First-principles data

V9Cr3Ni4 in P42/mmc was studied in r2SCAN meta-GGA, where its density equals 7.10 g/cm³, its energy above competing phases equals 37 meV/atom, its cohesive energy equals 4.55 eV/atom and its states at Fermi level equals 0.96 per eV per atom.

ordered In0.25Ga0.75N in #8 was studied in HSE06, with r²SCAN's spin-orbit correction, where its theoretical band gap in the cell equals 2.28 eV. Measurements on In0.25Ga0.75N (alloy, P63mc) find a band gap of 2.55 eV (film, 105 nm, 295 K, optical transmission).